Simulation summary

B3PW91 predicts that V(Si)[0] in BaMgSi (space group Pnma, no. 62) (24-atom simulation cell) (remark: doubtful) has a theoretical maximum bandgap in the neighbourhood of the Fermi energy of 0.424 eV.
hybrid DFT (HSE06) gives Ca3TaN3 (space group Cmcm, no. 63) a theoretical maximum bandgap in the neighbourhood of the Fermi energy of 1.244 eV and a theoretical highest occupied to lowest unoccupied eigenvalue gap of 1.244 eV.
hybrid DFT (HSE06) gives Cr substituting for Si in Cu2ZnSiS4 (space group Pmn21) (1 in 4) a theoretical maximum bandgap in the neighbourhood of the Fermi energy of 1.157 eV, a theoretical highest occupied to lowest unoccupied eigenvalue gap of 1.131 eV, a total spin moment ms of the cell of 2 μ_B and a largest local spin magnetic moment μ_spin of 2.338 μ_B. In the lab, undoped Cu2ZnSiS4 (orthorhombic, wurtzite-derived, Pmn21) shows a band gap of 3.25 eV.
DSH predicts that Al(Ga) in gallium(II) sulfide (space group R-3m, no. 166) (12.5% Al doping) has a theoretical maximum bandgap in the neighbourhood of the Fermi energy of 2.923 eV and a theoretical highest occupied to lowest unoccupied eigenvalue gap of 2.923 eV. In experiments on GaS (3-layer polytype, R-3m), the band gap is 2.55 eV (film, room-temperature photoluminescence).